First-principles data

r²SCAN+rVV10 gives C16H13BrO2 (Cc, #9) an electrons per atom (filled shells, Br 4p) of 5.0 and a band centre from the valence band top (filled shells, Br 4p) of -3.05 eV. r2SCAN predicts that Sc3NiPt2 (P4/mmm) has an absorption of a small sphere in water (400 to 700 nm) of 28 μm²/μm³ and an absorption of a small sphere in water (700 to 1350 nm) of 6.4 μm²/μm³. HSE06 predicts that Nb2FePdSn2 (I-42d) has a calculated band gap of 0.83 eV. r2SCAN gives KNp(AsO4)2 (C2/m) a site moments (Np) of 1.80 μB. r2SCAN gives MgRh5Zn6 (Immm) a formation energy of -0.47 eV/atom. r2SCAN gives YScGa (Pnma) a field gradient Vzz (Ga) of -1.86 ×10²¹ V/m², a field gradient's asymmetry (Ga) of 0.24, a quadrupole coupling size (Ga) of 7.69 MHz and a highest NQR line (Ga) of 3.88 MHz. r2SCAN predicts that W3MoFe8 (P3m1, #156) has a field gradient Vzz (Mo) of -0.83 ×10²¹ V/m², a field gradient's asymmetry (Mo) of 0.00, a quadrupole coupling size (Mo) of 0.439 MHz and a highest NQR line (Mo) of 0.132 MHz. r2SCAN predicts that Hf3NiIr2Ga2Al (Amm2, #38) has a nearest neighbours (Ni–Al) of 2.46 Å, a nearest neighbours (Ni–Ga) of 2.48 Å, a nearest neighbours (Ir–Al) of 2.70 Å and a nearest neighbours (Hf–Ir) of 2.74 Å. r²SCAN+rVV10 predicts that Ca3Cu2 (Cmc21, #36) has an elastic constant (C44) of 16.2 GPa, an elastic constant (C55) of 21.4 GPa and an elastic constant (C66) of 10.8 GPa. r2SCAN predicts that MoRh3Ga2 (P4/mmm) (remark: metallic, and in good metals electrons carry most of the heat) has a bulk over shear modulus of 2.40, a longitudinal sound speed of 5.85 km/s, a transverse sound speed of 3.03 km/s, a mean sound speed of 3.39 km/s, a Debye temperature of 421 K and a minimum lattice thermal conductivity of 1.2 W/(m K). r²SCAN shifted to the HSE06 gap predicts that Li2CaTiO4 (I-42m) has a refractive index at long wavelengths of 1.85, an electronic permittivity of 3.44, a refractive index at 589 nm of 1.89, a birefringence at long wavelengths of 0.012, a birefringence at 589 nm of 0.014 and a Abbe number of 41. r2SCAN predicts that La2Pd3Ga9 (C2/c, #15) has a field gradient Vzz (La) of 1.51 ×10²¹ V/m², a field gradient's asymmetry (La) of 0.20, a quadrupole coupling size (La) of 7.51 MHz and a highest NQR line (La) of 1.60 MHz. r2SCAN gives YMgSi (P-62m, #189) a resistivity times mean free path along worst axis of 56.2 ×10⁻¹⁶ Ω m² and a spin polarisation of current of 12 %. HSE06 gives Rb3Cd2O4 (C2/m, #12) a calculated least direct gap of 0.33 eV. r²SCAN+rVV10 predicts that alpha-lanthanum sesquisulfide has a formation energy of -2.53 eV/atom. In experiments on it, the formation enthalpy is -1184 kJ/mol, or -2.454 eV per atom. r²SCAN+rVV10 predicts that Ba2CaIn2Bi4 (C2/m, #12) has a mean Bader basin volume (Ba) of 30.1 Å³, a mean Bader basin volume (Ca) of 15.6 Å³, a mean Bader basin volume (In) of 27.2 Å³ and a mean Bader basin volume (Bi) of 45.6 Å³.